Calculated properties

With optB88-vdW, we obtain for 3R graphite (carbon) a volume of 9 Å³ per atom. Experiment gives it a volume of 8.74 Å³/atom (diffraction). Calculations on BeCd3Te4 in I-42m with PBEsol (remark: doubtful) yield an average ε∞ of 8.618 and a directionally averaged long-wavelength refractive index of 2.936. With HSE06, we obtain for SnGeSi in P-3m1 (+4.5% equibiaxial strain in (0001)) a density of states N(E) averaged over approximately EF ± 0.2 eV of 0.037 states/eV per atom. With BEEF-vdW, we obtain for TaNbCrRu in P4mm a volume of 15 Å³ per atom.